DFT results

PET-OMAD-S (machine-learned potential) run on Cu2NBr (space group P-4m2) (remark: without LO-TO splitting) finished: highest optical phonon frequency at Γ = 543 cm⁻¹
B3PW91 run on PbSiS₄ (space group I4̄, No. 82), at 3 gigapascals finished: theoretical bandgap energy = 1.6 eV
Stillinger-Weber (force field) run on hexagonal ZnS, hexagonal wurtzite as starting point finished: cell volume per atom = 20 Å^3/atom [observed: volume = 19.81 Å³/atom (diffraction)]
DFT-PBEsol run on Al₂GaSc₂Sb₅ (space group Imm2, No. 44) finished: CBM effective mass = 0.86 m0
vdW-DF run on Pt₂ZrSe₆ (space group P3̄m1, No. 164), -2.4% (0001) biaxial strain finished: electronic density of states near the Fermi level (within about 0.2 eV) = 0.124 states/eV per atom
DFT-r2SCAN run on VCaAsO₆ (space group Cm, No. 8), (001)-plane biaxial strain: +1%, cell clamped out of plane (remark: doubtful) finished: hole eff. mass (directional harmonic avg.) = 6.805 m0
PET-OMat-S (machine-learned potential) run on MoW (space group R3̄m, No. 166), at 6 gigapascals finished: cell volume per atom = 16 Å^3/atom
rigid-ion Morse (force field) run on TiMg₂GeO₆ (space group R3, No. 146), uniaxial strain ε = +1% along [0001] finished: energy relative to the unstrained structure = 0.803 meV atom⁻¹, uniaxial tensile stress (negative in compression) = 2.513 GPa
DFT-PBEsol run on hcp Cd, uniaxial strain ε = +0.75% along [112̄0] finished: electronic density of states near the Fermi level (within about 0.2 eV) = 0.285 states/eV per atom, average Fermi velocity = 11.98 10⁵ m/s, energy relative to the unstrained structure = 0.155 meV atom⁻¹, uniaxial tensile stress (negative in compression) = 0.484 GPa
MS2 run on CrZrN₂ (space group P3̄m1, No. 164) (remark: not the ground state) finished: net spin moment = 0.6 Bohr magnetons per atom
PET-OMat-S (machine-learned potential) run on TaNbMoC3 (space group Imm2) (remark: without LO-TO splitting) finished: highest optical phonon frequency at Γ = 655 cm⁻¹
rev-vdW-DF2 run on Mo₃WTe₈ (space group Pmm2, No. 25), uniaxial strain ε = +2% along [100] finished: theoretical lowest direct band-gap energy E_dir = 0.858 eV
DFT-PBEsol run on MoWS₄, atomically thin sheet finished: electron affinity = 4.1 eV
RPBE run on A15 RhV₃ finished: theoretical bandgap energy = 0.0 eV [observed: band gap = 0 eV (A15, a metal, no gap)]
PET-OMat-S (machine-learned potential) run on CuMnO2 (space group P-1), at 2.5 GPa finished: cell volume per atom = 12 Å^3/atom [observed: CuMnO2 (C2/m) at ambient pressure: volume = 11.38 Å³/atom (diffraction)]
PET-MAD-S 1.6 (machine-learned potential) run on Al₃CuIr (space group P3m1, No. 156), (101̄0)-plane biaxial strain: -3.6%, cell clamped out of plane finished: energy relative to the unstrained structure = 44.30 meV atom⁻¹, average in-plane stress (tensile positive) = -14.34 GPa
revPBE+D3(BJ)-ATM run on InScN₂ (space group P3m1, No. 156), -3% (0001) biaxial strain finished: lowest ω_opt(Γ) (< 0 if imaginary) = 101.3 cm⁻¹, ⟨ε_∞⟩ = 6.646
optB88-vdW run on NbLiO₂ (space group P6₃/mmc, No. 194), +2% (112̄0) biaxial strain finished: theoretical lowest direct band-gap energy E_dir = 1.528 eV
PET-OMat-S (machine-learned potential) run on Ge₅Si₃ (space group R3m, No. 160), +1.5% (0001) biaxial strain finished: cell volume per atom = 23 Å^3/atom
DFT-PBEsol run on ZnGaAlO4 (space group Imma), -0.5% biaxial strain in the (001) plane finished: theoretical lowest direct band-gap energy E_dir = 3.226 eV
DFT-PBE run on BiSnAu₁₀ (space group C2, No. 5), uniaxial strain ε = +0.8% along [100] finished: lattice parameter a = 10.26 Å, lattice parameter b = 5.195 Å, lattice constant c = 9.192 Å, ρ = 16.38 g/cc, average nearest-neighbour interatomic distance = 2.914 Å, shortest bond length from Sn to its first coordination sphere = 2.942 Å
DFT-PBE run on SnHfZn₂N₄ (space group Pc, No. 7), uniaxial strain ε = +1.5% along [010] finished: lattice parameter a = 5.470 Å, lattice parameter b = 6.892 Å, lattice constant c = 5.902 Å, ρ = 7.223 g/cc, average nearest-neighbour interatomic distance = 2.074 Å, shortest bond length from N to its first coordination sphere = 2.062 Å
DFT-PBEsol run on NbTaK₂O₆ (space group C2, No. 5) finished: formation energy = -2.6 eV atom⁻¹
DFT-PBE run on MoO2Se (space group P4/mmm), at 10 GPa finished: volumetric change = -6.334 %
DFT-PBEsol run on Ni₂PtFe (space group Pmmm, No. 47), -0.8% (001) biaxial strain finished: cell volume per atom = 12 Å^3/atom
DFT-PBE run on FeCsS₂ (space group Immm, No. 71) (remark: doubtful: it relaxed to a cell whose proportions differ from the given one's by over 8%) finished: CBM effective mass = 3.08 m0
revPBE run on CuIr₂ (space group I4/mcm, No. 140) finished: electronic density of states near the Fermi level (within about 0.2 eV) = 1.363 states/eV per atom
DFT-HSE06 run on Mg₂SSe (space group R3̄m, No. 166) finished: theoretical lowest direct band-gap energy E_dir = 3.722 eV
DFT-PBEsol run on Ti₂RbCP (space group P4mm, No. 99) finished: formation energy = -0.4 eV atom⁻¹
BLYP run on P2O5 (space group Fdd2) (remark: doubtful) finished: hole eff. mass (directional harmonic avg.) = 6.155 m0
rigid-ion Morse (force field) run on SnZrSr₂O₆ (space group I4/m, No. 87), +2.25% (001) biaxial strain finished: energy relative to the unstrained structure = 12.22 meV atom⁻¹, average in-plane stress (tensile positive) = 6.092 GPa
DFT-r2SCAN run on HfWS₂Se₂ (space group Pm, No. 6) (remark: doubtful: it includes the strain energy of another functional's geometry) finished: formation energy = -1.0 eV atom⁻¹